Computed values

Q: What does DFT (LDA) give for YSc₂In₃N₆ (space group C2)?
A: The theoretical min. direct gap is 1.651 eV.

Q: What does DFT (LDA) give for ordered Hf₀.₅Zr₀.₅O₂ (space group P-4m2) (-1.6% uniaxial strain along [110])?
A: The theoretical min. direct gap is 4.278 eV.

Q: What does DFT-r2SCAN give for SnWS₄ (space group P-6m2) (remark: doubtful: the gap is so narrow that the bands may be crossed or inverted)?
A: The theoretical min. direct gap is 1.288 eV.

Q: What does PBE0@PBE give for ordered Ba₀.₅Sr₀.₅HfO₃ (space group Fm-3m)?
A: The theoretical min. direct gap is 6.163 eV.

Task: estimate the MS2 result for orthorhombic perovskite barium metatitanate.
Answer: theoretical min. direct gap 2.710 eV
Measurements on BaTiO3 (tetragonal, P4mm) find a smallest direct gap of 3.13 eV (single crystal, 298 K, from k^2 extrapolation, optical absorption edge).

Task: estimate the DFT-HSE06 result for cubic dimagnesium germanide (at 1 GPa).
Answer: theoretical min. direct gap 1.942 eV
Experimentally, Mg2Ge (antifluorite, Fm-3m) at ambient pressure has a smallest direct gap of 1.64 eV (E0 transition at k = 0, tentative assignment, electroreflectance).

Task: estimate the HSE06@PBE result for SnGeSi2O8 (space group C2) (-1.6% uniaxial strain along [100]).
Answer: theoretical min. direct gap 5.343 eV

Q: What does PBE0@PBE give for GeSi3O8 (space group Immm)?
A: The theoretical min. direct gap is 6.637 eV.

Task: estimate the optB88-vdW result for hexagonal GST225 (space group P-3m1).
Answer: theoretical min. direct gap 0.403 eV
As measured, Ge2Sb2Te5 (P-3m1) has an optical gap of 0.5 eV (hexagonal).

Q: What does DFT-r2SCAN give for Pb3ZrTi2O9 (space group Pm) (+1.5% biaxial strain in the (001) plane)?
A: The theoretical min. direct gap is 2.599 eV.

Task: estimate the r²SCAN+rVV10 result for BiSb₃Se₂Te₄ (space group R3m).
Answer: theoretical min. direct gap 0.239 eV

Task: estimate the HSE06@PBE result for ordered Ge₀.₃Si₀.₇ (space group Imm2) (+3% biaxial strain in the (001) plane, other dimensions held).
Answer: theoretical min. direct gap 1.305 eV

Task: estimate the DFT-r2SCAN result for ordered MgGe₀.₅Si₀.₅O₃ (space group Cc) (+1.2% uniaxial strain along [010]).
Answer: theoretical min. direct gap 4.444 eV

Task: estimate the mBJ result for Al2AsSb (space group P-4m2).
Answer: theoretical min. direct gap 1.382 eV

Q: What does DFT-PBE give for LaLuO3 (space group P3m1)?
A: The theoretical min. direct gap is 4.478 eV.
As measured, LaLuO3 (Pnma) has an optical gap of 5.6 eV (at an unstated temperature, on a single crystal).

Task: estimate the GLLB-SC result for Cs₂HgF₄ (space group I4/mmm) (+3% biaxial strain in the (001) plane, other dimensions held).
Answer: theoretical min. direct gap 5.789 eV

Q: What does DFT (LDA) give for willemite-II trisilicon tetranitride (-2% uniaxial strain along [111])?
A: The theoretical min. direct gap is 3.992 eV.
Measurements on unstrained Si3N4 (cubic spinel, Fd-3m) find a band gap of 4.8 eV (powder, soft X-ray absorption and emission spectroscopy).

Task: estimate the DFT-PBE result for ordered Hf₀.₂₅Zr₀.₇₅O₂ (space group Amm2).
Answer: theoretical min. direct gap 4.236 eV

Task: estimate the HSEsol result for 3R-tungsten(IV) selenide.
Answer: theoretical min. direct gap 1.918 eV
As measured, WSe2 (P63/mmc) has a smallest direct gap of 1.69 eV (as the energy of the A exciton, extrapolated to 0 K, by reflectance contrast spectroscopy, on a flake 20 nm thick).

Task: estimate the r²SCAN+D3(BJ)-ATM result for Zr₃SnS₈ (space group Imm2).
Answer: theoretical min. direct gap 0.660 eV

Task: estimate the B3LYP result for ordered Cd₀.₇₅Zn₀.₂₅Se (space group P-43m) (on the lattice of Cd3ZnS4).
Answer: theoretical min. direct gap 2.258 eV

Q: What does SCAN give for ordered PbZr₀.₅Ti₀.₅O₃ (space group Pmm2) (+2.25% biaxial strain in the (010) plane, other dimensions held)?
A: The theoretical min. direct gap is 2.737 eV.

Q: What does DFT-HSE06 give for an atomically thin sheet of ordered SnGePI₀.₅Br₀.₅ (+1.5% biaxial strain in its plane)?
A: The theoretical min. direct gap is 1.492 eV.

Task: estimate the DFT-PBEsol result for LiHS (lithium bisulfide) (space group Pmc2₁) (-2% uniaxial strain along [010]).
Answer: theoretical min. direct gap 3.343 eV